monoclinic NdCoC2(010) surface (space group Cc, #9) by r2SCAN meta-GGA → adsorption energy of intact NH3 (r²SCAN) -0.82 eV
barite-type barium selenate by evGW0 → calculated electronic band gap 7.9 eV
cubic zirconium vanadate (space group Pa-3, #205) by r2SCAN+U → bulk modulus K 77 GPa [observed: bulk modulus = 17 GPa (high-pressure synchrotron X-ray powder diffraction)]
rhombohedral Pt9Ag17Sb (space group R3m, #160) by r2SCAN meta-GGA → formation enthalpy 0.0 eV per atom
Sc5Sn2Bi2 (space group Cmce) by r2SCAN+rVV10, with faces that a learned potential relaxed and DFT didn't → 5 nm particle formation energy from slabs optimized with a machine learning potential rather than DFT -0.605 eV per atom
rhombohedral Y3CoO6 (space group R-3, #148) by r2SCAN meta-GGA → G 62 GPa, Young's modulus of elasticity 165 GPa
tetragonal Cu4Si (space group I4/m, #87) by r2SCAN meta-GGA → magnetic moment per atom 0.0 Bohr magnetons per atom
HfTeSe (space group P21/m) by r2SCAN+rVV10 → calculated electronic band gap 0.0 eV
scheelite-type strontium molybdate (space group I4_1/a, #88) by HSE06 hybrid DFT → calculated electronic band gap 5.2 eV
monoclinic HfGe2O6 (space group C2/c, #15) by HSE06 hybrid DFT → calculated direct gap E_g^dir 5.93 eV, calculated SOC-corrected band gap 5.90 eV
monoclinic CaHf15Si16 (space group Cm, #8) by r2SCAN meta-GGA → bulk modulus K 150 GPa
trigonal BiGeTe3 (space group P-31m, #162) by r2SCAN meta-GGA → theoretical density 6.14 g cm⁻³, decomposition energy ΔE_d (compound minus competing phases) -37 meV per atom, crystal binding energy relative to isolated atoms 2.79 eV per atom
tetragonal Zr3GeO8(001) surface (space group I-42m, #121) by r2SCAN+rVV10 → depth of the conduction band minimum below the vacuum level in semilocal DFT 3.38 eV, ionization potential (semilocal DFT) 7.97 eV
K2NiF4-type Ba2ZrS4 by r2SCAN+rVV10 → G 32 GPa, Young's modulus of elasticity 82 GPa
orthorhombic CaMgPb(101) surface (space group Pnma, #62) by r2SCAN meta-GGA → vacuum work function 3.1 eV
LaMg2Ni9 (space group R-3m), (0001) surface by r2SCAN meta-GGA → γ_surf 1.9 J m⁻²